Simulation summary

KSi2P3 (C2/c, no. 15)
functional: r2SCAN+rVV10
atomic volume: 22.3 Å^3/atom
measured: volume 22.44 Å³/atom (296 K, diffraction)

A15 Mo3Al
functional: GGA-PBEsol
atomic volume: 14.9 Å^3/atom